{"compound": "Na2SrPbCl6", "space_group": "R3", "method": "MVS", "remark": "doubtful", "orientationally averaged effective hole mass (harmonic average) [m0]": 5.735}
{"compound": "C49 ZrSi2", "system": "(001) biaxial strain, ε = -1%", "method": "OFR2", "DOS within ~0.2 eV of E_F [states/eV per atom]": 0.220, "elastic strain energy [meV per atom]": 2.619, "avg. in-plane stress (+ = tension) [GPa]": -2.570}
{"compound": "ZrMo2C", "space_group": "Cmmm", "method": "PET-OMat-S (machine-learned potential)", "heat of formation [eV atom⁻¹]": -0.23}
{"compound": "Al5P2As2Sb", "space_group": "I-4m2", "method": "DFT (r2SCAN)", "heat of formation [eV atom⁻¹]": -0.56}
{"compound": "ZrNb", "space_group": "P4/nmm", "method": "hybrid DFT (HSE06)", "atomic volume [Å³/atom]": 20.5}
{"compound": "Ba2BeN2", "space_group": "I4/mmm", "system": "uniaxial strain ε = -1.5% along [100]", "method": "DFT (r2SCAN)", "lowest zone-center optical phonon frequency (negative if imaginary) [cm^-1]": 70.51}
{"compound": "K2AgSb", "space_group": "Cmcm", "method": "vdW-DF3-opt1", "atomic volume [Å³/atom]": 32.6, "observed": "K2AgSb (C2221): volume 33.97 Å³/atom (diffraction)"}
{"compound": "Fe3PdP", "space_group": "Pm-3m", "method": "DFT (PBEsol)", "remark": "without LO-TO splitting", "highest Γ-point phonon frequency [cm^-1]": 588}
{"compound": "Li2GaBO4", "space_group": "I-4", "method": "hybrid DFT (HSE06)", "theoretical electronic band gap [eV]": 6.60}
{"compound": "ordered In0.6Ga0.2Al0.2P", "space_group": "Imm2", "method": "DFT (r2SCAN)", "heat of formation [eV atom⁻¹]": -0.46}
{"compound": "Ti3Mn", "space_group": "Immm", "system": "under 4.5 GPa pressure", "method": "PET-OMAD-S (machine-learned potential)", "remark": "without LO-TO splitting", "highest Γ-point phonon frequency [cm^-1]": 302}
{"compound": "ordered Cs0.5Rb0.5MgP", "space_group": "P4mm", "method": "r2SCAN+D4+SOC", "atomic volume [Å³/atom]": 27.8}
{"compound": "CaAg2Te2", "space_group": "P-3m1", "method": "PET-OMAD-S (machine-learned potential)", "C44 [GPa]": 7.54, "ν_H": 0.379, "polycrystalline longitudinal elastic wave velocity v_l [km/s]": 3.161, "S-wave velocity of the polycrystalline material [km/s]": 1.394, "Θ_D (elastic) [K]": 157.3}
{"compound": "ordered Sc0.25Ga0.25Al0.5N", "space_group": "Pm", "system": "(100) biaxial strain, ε = -0.5%", "method": "DFT (PBEsol)", "atomic volume [Å³/atom]": 11.5}
{"compound": "Ir4Cd4AlB", "space_group": "C2/m", "method": "BEEF-vdW", "DOS within ~0.2 eV of E_F [states/eV per atom]": 0.404}
{"compound": "Cu2CdSnSeTe3", "space_group": "Cm", "method": "DFT (PBEsol)", "remark": "without LO-TO splitting", "highest Γ-point phonon frequency [cm^-1]": 201}
{"compound": "Ag2ScAlO4", "space_group": "P-3m1", "system": "1/1 superlattice", "method": "DFT (PBEsol)", "arithmetic mean of the Voigt and Reuss shear moduli [GPa]": 46.83, "polycrystalline Young's modulus (Hill) [GPa]": 127.2, "largest normal-mode wavenumber at the simulation cell's Brillouin-zone center [cm^-1]": 708.9, "ν_H": 0.358}
{"compound": "LaAuSn", "space_group": "P6_3mc", "system": "(0001) biaxial strain, ε = +2%", "method": "DFT (PBEsol)", "atomic volume [Å³/atom]": 25.7}
{"compound": "SrRu2GeAs", "space_group": "I4mm", "method": "DFT (PBEsol)", "DOS within ~0.2 eV of E_F [states/eV per atom]": 0.508, "arithmetic mean of the Voigt and Reuss shear moduli [GPa]": 62.61, "polycrystalline Young's modulus (Hill) [GPa]": 154.9, "C11 [GPa]": 206.1, "C12 [GPa]": 79.76, "C13 [GPa]": 58.25}
{"compound": "NO2", "space_group": "Im-3", "system": "under 1 GPa pressure", "method": "HSE06+D3", "atomic volume [Å³/atom]": 12.3, "observed": "NO2 (Im-3) at ambient pressure: volume 12.94 Å³/atom (100 K, diffraction)"}
{"compound": "Pd3Zn", "space_group": "Pm-3m", "system": "(001) biaxial strain, ε = +0.75%", "method": "DFT (LDA)", "DOS within ~0.2 eV of E_F [states/eV per atom]": 0.990, "mean Fermi velocity ⟨v_F⟩ [10⁵ m/s]": 3.711, "elastic strain energy [meV per atom]": 0.604, "avg. in-plane stress (+ = tension) [GPa]": 0.790}
{"compound": "ordered Mg0.5Zn0.5S", "space_group": "I-42d", "method": "hybrid DFT (HSE06)", "theoretical electronic band gap [eV]": 3.96}
{"compound": "Ag3CuNi2Sn2", "space_group": "Amm2", "method": "hybrid DFT (HSE06)", "remark": "doubtful: it includes the strain energy of another functional's geometry", "heat of formation [eV atom⁻¹]": 0.06}
{"compound": "Sc2VZnN", "space_group": "P4/mmm", "method": "DFT (PBEsol)", "heat of formation [eV atom⁻¹]": -0.89}
{"compound": "HfPd6Zn", "space_group": "P4/mmm", "method": "DFT (r2SCAN)", "lowest zone-center optical phonon frequency (negative if imaginary) [cm^-1]": 98.14}
{"compound": "scheelite-type ScVO4", "space_group": "I4_1/a", "system": "(001) biaxial strain, ε = +0.75%", "method": "SG4", "elastic strain energy [meV per atom]": 1.039, "avg. in-plane stress (+ = tension) [GPa]": 2.431}
{"compound": "TaTiSn2C4", "space_group": "P3m1", "method": "r2SCAN+rVV10", "DOS within ~0.2 eV of E_F [states/eV per atom]": 0.203}
{"compound": "brookite TiO2", "system": "+1.6% strain along [001], no Poisson relaxation", "method": "DFT (PBEsol)", "remark": "without LO-TO splitting", "highest Γ-point phonon frequency [cm^-1]": 823, "observed": "unstrained TiO2 (rutile, P42/mnm): highest zone-centre phonon 826 cm⁻¹ (B2g, highest Raman-active mode)"}
{"compound": "Mo3Ge4Si2", "space_group": "C222", "method": "PET-MAD-S 1.6 (machine-learned potential)", "atomic volume [Å³/atom]": 14.4}
{"compound": "CsNaSe", "space_group": "P4/nmm", "system": "at the lattice parameters of RbNaSe", "method": "GAM", "static k value": 8.3}
{"compound": "Ti2Os", "space_group": "P-3m1", "method": "SevenNet-l3i5 (machine-learned potential)", "incompressibility [GPa]": 192}
{"compound": "SrZnSbH", "space_group": "P3m1", "method": "DFT (LDA)", "atomic volume [Å³/atom]": 19.7}